Computed values

| Crystal | Space group | System | Method | Remark | Highest optical phonon frequency at Γ [cm-1] | measured |
|---|---|---|---|---|---|---|
| B2 CoFe | - | - | PET-OMat-S (machine-learned potential) | without LO-TO splitting | 240 | - |
| ZrS$_2$ | - | two-dimensional crystal | DFT (LDA) | without LO-TO splitting | 348 | - |
| In$_2$GaAlO$_6$ | P-6m2, #187 | biaxially strained by +3.6% in the (0001) plane | DFT (PBEsol) | without LO-TO splitting | 745 | - |
| BaSr3F8 | Pm-3m | - | DFT (PBE) | without LO-TO splitting | 344 | - |
| Cs$_2$TlGaBr$_3$F$_3$ | R3m, #160 | - | PET-MAD-S 1.6 (machine-learned potential) | without LO-TO splitting | 272 | - |
| HfPb | Pm-3m, #221 | - | CHGNet 0.3.0 (machine-learned potential) | without LO-TO splitting | 74 | - |
| AlGaAs$_2$ | P-4m2, #115 | biaxially strained by +1.6% in the (001) plane | DFT (PBEsol) | without LO-TO splitting | 374 | - |
| ZrTi$_2$VSi$_8$ | Pmm2, #25 | - | MACE-MPA-0 (machine-learned potential) | without LO-TO splitting | 422 | - |
| La$_2$AgPbSb$_4$ | P-4m2, #115 | - | PET-OMAD-S (machine-learned potential) | without LO-TO splitting | 138 | - |
| BaPbSn2O6 | P4/mmm | - | SevenNet-l3i5 (machine-learned potential) | without LO-TO splitting | 667 | - |
| In$_4$PAs$_2$Sb | Cm, #8 | - | DFT (PBEsol) | without LO-TO splitting | 299 | - |
| rhombohedral WS$_2$ | - | biaxially strained by -1% in the (10-10) plane | PBE+D3(BJ) | without LO-TO splitting | 434 | WS2 (P63/mmc): highest zone-centre phonon = 438 cm⁻¹ (at 300 K, by infrared reflectance, on a pressed pellet) |
| L10 PtNi | - | at a pressure of 8 GPa | SevenNet-0 (machine-learned potential) | without LO-TO splitting | 230 | - |
| Al$_4$PSbAs$_2$ | I-4, #82 | biaxially strained by +2.4% in the (001) plane | DFT (PBEsol) | without LO-TO splitting | 377 | - |
| Ta2VO6 | P-421m | - | PET-OMat-S (machine-learned potential) | without LO-TO splitting | 845 | - |
| YGaP$_2$ | P-4m2, #115 | - | DFT (r2SCAN) | without LO-TO splitting | 341 | - |
| CuGaSSe | Cc, #9 | biaxially strained by +1.5% in the (001) plane | DFT (PBE) | without LO-TO splitting | 311 | - |
| Cd$_2$SSe | P3m1, #156 | - | MACE-MPA-0 (machine-learned potential) | without LO-TO splitting | 239 | - |
| GaAlSb2 | R3m | +1% biaxial strain in the (0001) plane | DFT (PBE) | without LO-TO splitting | 304 | - |
| SnGeO$_4$ | Cmmm, #65 | uniaxial strain ε = +1.5% along [100] | CHGNet 0.3.0 (machine-learned potential) | without LO-TO splitting | 708 | - |
| Tl$_2$TeCl$_6$ | Fm-3m, #225 | uniaxial strain ε = -1% along [001] | PET-MAD-S 1.6 (machine-learned potential) | without LO-TO splitting | 303 | - |
| ZrTiO4 | C2/m | +1.5% biaxial strain in the (010) plane | DFT (r2SCAN) | without LO-TO splitting | 827 | unstrained ZrTiO4 (zirconium titanate, Zr/Ti disordered, Pbcn): highest zone-centre phonon = 790 cm⁻¹ (powder, Raman spectroscopy) |
| SnRuSr2O6 | C2/m | - | SevenNet-l3i5 (machine-learned potential) | without LO-TO splitting | 692 | - |
| CuGaSeTe | I2$_1$2$_1$2$_1$, #24 | +3% biaxial strain parallel to (001), zero out-of-plane strain | PET-MAD-S 1.6 (machine-learned potential) | without LO-TO splitting | 204 | - |